{"formula": "YCo₄Ga", "sg": "F-43m", "case": "-2% [001] uniaxial strain", "xc": "AM05", "density of states within about 0.2 eV of the Fermi level [states/eV per atom]": 1.461, "spin polarisation near the Fermi level [%]": -62.36, "largest spin moment on one atom [μB]": 1.233, "lab value": "unstrained YCo4Ga (alloy, P6/mmm): ordered moment = 0.9 μB (for Co, 293 K, neutron powder diffraction)"}
{"formula": "Sn₂CGe", "sg": "P6₃mc", "xc": "r²SCAN", "volume [Å³/atom]": 22.0}
{"formula": "Y₂H₂O₂SeS", "sg": "Pm", "xc": "r²SCAN", "lowest optical phonon at the zone centre (negative if imaginary) [cm⁻¹]": 43.38, "mean electronic relative permittivity": 4.111, "long-wavelength refractive index (mean over directions)": 2.028}
{"formula": "Zr₄GaO₂S", "sg": "P-6m2", "xc": "PBEsol", "volume [Å³/atom]": 14.9}
{"formula": "NbVFe", "sg": "Imma", "case": "biaxially strained by +2.4% in the (010) plane", "xc": "PET-OMat-S (machine-learned potential)", "volume [Å³/atom]": 14.5}
{"formula": "CN", "sg": "Pnnm", "case": "+1% [010] uniaxial strain", "xc": "MACE-MPA-0+D3(BJ) (machine-learned potential)", "energy relative to the unstrained cell [meV/atom]": 0.680, "uniaxial stress, positive in tension [GPa]": 3.510}
{"formula": "In₃AlN₃Sb", "sg": "Cm", "xc": "PBEsol", "volume [Å³/atom]": 17.5}
{"formula": "β-cristobalite SiO2", "sg": "I-42d", "case": "+4.5% shear strain between [110] and [001]", "xc": "non-SCC DFTB (tight binding)", "lowest optical phonon at the zone centre (negative if imaginary) [cm⁻¹]": 126.1}
{"formula": "BaSrNb4O12", "sg": "P2/m", "xc": "WC", "remark": "doubtful: it includes the strain energy of another functional's geometry", "energy of mixing from BaNb2O6 and SrNb2O6 in the Pbam structure [meV/atom]": 3.477}
{"formula": "BeHg₃S₂Se₂", "sg": "Fmm2", "xc": "B3PW91", "calculated band gap [eV]": 1.31}
{"formula": "scheelite lutetium orthovanadate", "case": "pressurized to 10 GPa", "xc": "HSE06", "lattice constant a [Å]": 4.892, "lattice constant c [Å]": 10.79, "density [g/cm³]": 7.455, "mean distance to the nearest neighbour [Å]": 1.793, "shortest distance from V to its first shell of neighbours [Å]": 1.699, "longest distance from V to its first shell of neighbours [Å]": 1.699, "lab value": "LuVO4 (zircon-type, I41/amd): density = 6.266 g/cm³ (single crystal, 296 K, X-ray density, single-crystal X-ray diffraction)"}
{"formula": "MnFe₂Pb₃", "sg": "Cmmm", "xc": "PET-OMat-S (machine-learned potential)", "lowest optical phonon at the zone centre (negative if imaginary) [cm⁻¹]": 27.79}
{"formula": "RbIn₂ClBr₂", "sg": "I4/mmm", "xc": "HSE06", "energy of formation [eV/atom]": -1.18}
{"formula": "HfTiTe₄", "sg": "P2/m", "case": "pressurized to 3 GPa", "xc": "HSE06+D3(BJ)", "remark": "without LO-TO splitting", "top optical phonon [cm-1]": 293}
{"formula": "Be3CdZn3Se7", "sg": "R3m", "xc": "r²SCAN", "hole mass (harmonic mean over directions) [m_e]": 0.577}
{"formula": "Co₂NiPt₂Cu", "sg": "I4/mmm", "xc": "EAM (force field)", "volume [Å³/atom]": 12.1}